| compound | symmetry | case | functional | remark | result | experiment |
|---|---|---|---|---|---|---|
| SrCu2Se2 | P-3m1 | - | TASK | - | electron effective mass 0.18 electron masses | - |
| Pt2Si3 | P-3m1 | - | HSE | - | density of states within about 0.2 eV of the Fermi level 0.356 states/eV per atom | - |
| Al3PtTi2 | Cmmm | - | EAM (force field) | doubtful: it relaxed to a cell whose proportions differ from the given one's by over 8% | volume 16 Å³ per atom | - |
| InHf3O | Cmcm | - | GGA-PBEsol | - | volume 17 Å³ per atom | - |
| SnBr2 | Pnma | +1.5% uniaxial strain along [001] | DD-r2SCANH | - | calculated smallest direct gap 3.599 eV | unstrained SnBr2 (Pnma): band gap = 3.5 eV (single crystal, 300 K, optical absorption) |
| LiCu2Au | I-4m2 | (110) in-plane biaxial strain of +0.8% | r²SCAN | - | lattice constant a 3.755 Å; lattice constant c 7.531 Å; density 10.35 g/cm³; mean distance to the nearest neighbour 2.637 Å; shortest distance from Au to its first shell of neighbours 2.637 Å; longest distance from Au to its first shell of neighbours 2.674 Å | - |
| C4H11NO2Se | Pmn21 | in the C4H11NO2S lattice | evGW@r2SCAN | - | calculated band gap 8.0 eV | - |
| ZrB12 | Fm-3m | -1.2% biaxial strain in the (111) plane | r²SCAN | - | calculated band gap 0.0 eV | unstrained ZrB12 (Fm-3m): band gap = 0 eV (a metal, no gap) |
| AlPtMnNb | F-43m | - | r2SCAN+SOC | - | density of states within about 0.2 eV of the Fermi level 0.976 states/eV per atom; largest spin moment on one atom 3.301 μB; largest orbital moment on one atom, in size 0.069 μB | - |
| ordered Hf0.5Zr0.5OSe | Pmm2 | - | GW (G0W0 from PBE) | - | calculated smallest direct gap 1.623 eV | - |
| Ta3W2Nb3 | Imm2 | at 12 GPa | GGA-PBEsol | - | volume 16 Å³ per atom | - |
| Mn2Co3Fe3 | Fmmm | - | GGA-PBEsol | doubtful | density of states within about 0.2 eV of the Fermi level 1.089 states/eV per atom; spin polarisation near the Fermi level -19.11 %; largest spin moment on one atom 2.345 μB | - |
| Co2La2Mg | Cmmm | alternating spin-up and spin-down (001) planes | GGA-PBEsol | - | magnetic moment 0.0 μB per atom | - |
| SbGa2NAs2 | Imm2 | - | MACE-MPA-0 (machine-learned potential) | without LO-TO splitting | highest zone-center phonon 317 cm⁻¹ | - |
| Co3CuAl3 | R3m | +3% uniaxial strain along [0001] | r²SCAN | - | magnetic moment 0.7 μB per atom | - |
| ordered HfSn0.5Ge0.5O4 | Pmmm | - | r²SCAN | - | density 8.074 g/cm³; mean distance to the nearest neighbour 1.971 Å; lattice constant a 6.267 Å; lattice constant b 6.654 Å; lattice constant c 6.670 Å | - |